Calculations on NbW<sub>3</sub>CrN<sub>5</sub> in P3m1, no. 156 (under biaxial strain of -1.5% in the (0001) plane) with GGA-PBE yield a cell parameter a of 2.829 Å, a unit-cell parameter c of 14.26 Å, a ρ of 12.87 g cm⁻³, a mean nearest-neighbour distance of 2.147 Å, a d<sub>min</sub>(W–first shell) of 2.146 Å and a longest W bond length in the first coordination shell of 2.223 Å.

With GGA-PBE, we obtain for BST 50/50 in P4mm, no. 99 a cell parameter a of 5.617 Å, a unit-cell parameter c of 4.077 Å, a ρ of 5.378 g cm⁻³ and a mean nearest-neighbour distance of 2.085 Å.

With GGA-PBE, we obtain for LaNiGe in P21/c a cell parameter a of 6.115 Å, a b lattice parameter of 6.310 Å, a unit-cell parameter c of 7.640 Å and a lattice angle β of the conventional cell of 122.2 °.

With GGA-PBEsol, we obtain for InGaAl2O6 in R3 (at 5 GPa) a cell parameter a of 4.974 Å, a unit-cell parameter c of 13.43 Å, a ρ of 5.788 g cm⁻³, a mean nearest-neighbour distance of 1.899 Å, a d<sub>min</sub>(O–first shell) of 1.855 Å and a longest O bond length in the first coordination shell of 2.107 Å.

With GGA-PBE, we obtain for zinc germanium dinitride in P2<sub>1</sub>/c, no. 14 ([100] axis strained uniaxially by +2%) a cell parameter a of 5.666 Å, a b lattice parameter of 6.412 Å, a unit-cell parameter c of 5.511 Å, a ρ of 5.509 g cm⁻³, a mean nearest-neighbour distance of 1.913 Å and a d<sub>min</sub>(Zn–first shell) of 2.009 Å.

Calculations on ilmenite sodium metabismuthate (pressurized to 3 GPa) with GGA-PBE yield a cell parameter a of 5.622 Å, a unit-cell parameter c of 15.75 Å, a ρ of 6.470 g cm⁻³, a mean nearest-neighbour distance of 2.158 Å, a d<sub>min</sub>(Bi–first shell) of 2.114 Å and a longest Bi bond length in the first coordination shell of 2.172 Å. As measured, NaBiO3 (R-3) at ambient pressure has a = 5.567, c = 15.989 Å (neutron powder diffraction) and a density of 6.5 g/cm³ (given as relative density).

With GGA-PBEsol, we obtain for Ta<sub>5</sub>CN<sub>4</sub> in R-3m, no. 166 (pressurized to 4.5 GPa) a cell parameter a of 3.099 Å, a unit-cell parameter c of 37.83 Å, a ρ of 15.40 g cm⁻³, a mean nearest-neighbour distance of 2.174 Å, a d<sub>min</sub>(Ta–first shell) of 2.163 Å and a longest Ta bond length in the first coordination shell of 2.240 Å.

Calculations on Al3B4N7 in Cm (at 6 GPa) with r2SCAN+rVV10 yield a cell parameter a of 7.286 Å, a b lattice parameter of 5.828 Å, a unit-cell parameter c of 7.218 Å, a ρ of 2.759 g cm⁻³, a mean nearest-neighbour distance of 1.510 Å and a d<sub>min</sub>(N–first shell) of 1.404 Å.

With GGA-PBEsol, we obtain for MnCoNi<sub>2</sub> in Pmmm, no. 47 a cell parameter a of 2.465 Å, a b lattice parameter of 3.501 Å, a unit-cell parameter c of 4.948 Å, a ρ of 8.992 g cm⁻³ and a mean nearest-neighbour distance of 2.440 Å.

Calculations on Hf<sub>2</sub>ZrTiO<sub>8</sub> in Pmm2, no. 25 (pressurized to 10 GPa) with GGA-PBE yield a cell parameter a of 3.510 Å, a b lattice parameter of 3.511 Å, a unit-cell parameter c of 10.20 Å, a ρ of 8.244 g cm⁻³, a mean nearest-neighbour distance of 2.023 Å and a d<sub>min</sub>(Ti–first shell) of 1.983 Å.

With GGA-PBE, we obtain for Hf3C2 in P63/mmc a cell parameter a of 3.284 Å, a unit-cell parameter c of 16.41 Å, a ρ of 12.12 g cm⁻³ and a mean nearest-neighbour distance of 2.247 Å.

With GGA-PBEsol, we obtain for CuInPCl in I2<sub>1</sub>2<sub>1</sub>2<sub>1</sub>, no. 24 (under biaxial strain of +1% in the (001) plane) a cell parameter a of 5.738 Å, a b lattice parameter of 6.002 Å, a unit-cell parameter c of 10.57 Å, a ρ of 4.467 g cm⁻³, a mean nearest-neighbour distance of 2.345 Å and a d<sub>min</sub>(P–first shell) of 2.207 Å.

With GGA-PBEsol, we obtain for SrRuO3 in Imma a cell parameter a of 5.487 Å, a b lattice parameter of 7.777 Å, a unit-cell parameter c of 5.589 Å, a ρ of 6.593 g cm⁻³, a mean nearest-neighbour distance of 2.073 Å and a d<sub>min</sub>(Sr–first shell) of 2.448 Å. When SrRuO3 (orthorhombic perovskite, Pnma) is measured, the density is 6518 kg/m³.

With GGA-PBEsol, we obtain for Ni2CuAl2 in P3m1 a cell parameter a of 3.944 Å, a unit-cell parameter c of 4.825 Å, a ρ of 6.002 g cm⁻³ and a mean nearest-neighbour distance of 2.368 Å.

Calculations on β-Fe2PO5 in I41/amd with r²SCAN yield a cell parameter a of 5.341 Å, a unit-cell parameter c of 12.48 Å, a ρ of 4.152 g cm⁻³, a mean nearest-neighbour distance of 1.726 Å, a d<sub>min</sub>(P–first shell) of 1.529 Å and a longest P bond length in the first coordination shell of 1.529 Å. When it is measured, a = 5.336, c = 12.457 Å (293 K, diffraction). When Fe2PO5 (Pnma) is measured, the density is 4.18 g/cm³ (single crystal, direct density measurement).

Calculations on α-tungsten monoboride in I4<sub>1</sub>/amd, no. 141 (under biaxial strain of -0.8% in the (001) plane) with r²SCAN yield a cell parameter a of 3.108 Å, a unit-cell parameter c of 17.02 Å, a ρ of 15.73 g cm⁻³, a mean nearest-neighbour distance of 2.091 Å, a d<sub>min</sub>(W–first shell) of 2.305 Å and a longest W bond length in the first coordination shell of 2.506 Å. Experiment gives unstrained WB (I41/amd) a = 3.116, c = 16.91 Å. Experiment gives unstrained WB (tetragonal, I41/amd) a density of 15.5 g/cm³.